First-principles data

1. SO3 in P2_1/c, #14: r2SCAN+rVV10 lattice constant a 6.056 Å, lattice constant b 4.031 Å, lattice constant c 8.864 Å; vs measured: a = 6.2, b = 4.06, c = 9.31 Å (X-ray diffraction, on the paper's own axes)
2. Ca2Cu4AlGe3 in C222, Ag substituting for Cu (site 3 of 3), 1 in 12: r2SCAN lattice constant a 5.734 Å, lattice constant b 5.738 Å, lattice constant c 10.56 Å, mean distance from the doped site to its 5 nearest neighbours 2.613 Å, change in volume per atom 1.692 %
3. Pd2Ti in I4/mmm, #139, Ir_Pd center, 1 of 18 replaced: r2SCAN lattice constant a 3.231 Å, lattice constant c 8.761 Å, mean distance from the doped site to its 14 nearest neighbours 2.909 Å, change in volume per atom 0.122 %
4. Sn2SSeTe2 in C2/m: r2SCAN lattice constant a 13.74 Å, lattice constant b 7.692 Å, lattice constant c 8.351 Å
5. CaO3 in Aea2, #41: HSE06 lattice constant a 5.788 Å, lattice constant b 6.052 Å, lattice constant c 5.614 Å, density 2.975 g/cm³, mean distance to the nearest neighbour 1.670 Å, shortest distance between two atoms 1.431 Å
6. ordered AgTe0.5S0.5 in Cmc2_1, #36: PBEsol lattice constant a 4.436 Å, lattice constant b 10.34 Å, lattice constant c 8.237 Å, density 6.602 g/cm³, mean distance to the nearest neighbour 2.524 Å, shortest distance between two atoms 2.504 Å
7. Ag2SnTiS4 in Pmn21, Bi substituting for Sn, 1 in 4: r2SCAN lattice constant a 9.032 Å, lattice constant b 6.584 Å, lattice constant c 6.453 Å, mean distance from the doped site to its 4 nearest neighbours 2.760 Å, change in volume per atom 0.229 %
8. Pb7SnS6Se2 in P2/m, As substituting for S (next to 4 Pb and 2 Sn), 1 in 12: r2SCAN lattice constant a 7.396 Å, lattice constant b 4.209 Å, lattice constant c 14.18 Å, mean distance from the doped site to its 6 nearest neighbours 2.966 Å, change in volume per atom 0.097 %
9. D019 GaMn3, Co_Ga center, 1 of 6 replaced: r2SCAN (remark: not the ground state) lattice constant a 5.494 Å, lattice constant c 4.438 Å, mean distance from the doped site to its 12 nearest neighbours 2.695 Å, change in volume per atom 0.602 %
10. Ca5Sr4Ba4 in I4/m, #87: r2SCAN lattice constant a 15.21 Å, lattice constant c 6.077 Å, density 2.598 g/cm³, mean distance to the nearest neighbour 4.127 Å, shortest distance between two atoms 4.032 Å
11. MoAg2O4 in Fd-3m, #227: HSE06 lattice constant a 9.384 Å, density 6.038 g/cm³, mean distance to the nearest neighbour 1.978 Å, mean distance from Mo to its 4 nearest neighbours 1.765 Å; vs measured: a = 9.313 Å (spinel type), density 6.18 g/cm³ (cubic, 298 K)
12. chalcopyrite CuGaS2 in I-42d, Se substituting for Ga, 25% Se: r2SCAN lattice constant a 5.348 Å, lattice constant c 10.79 Å, mean distance from the doped site to its 4 nearest neighbours 2.597 Å, change in volume per atom 3.726 %